Calculated properties

## Mg2Mo3O8 in P63mc, compare: elements
PBEsol results
PBEsol equilibrium volume: 10.90 A^3/atom
PBEsol formation energy: -2.304 eV per atom
lab value: volume = 10.93 Å³/atom (293 K, diffraction)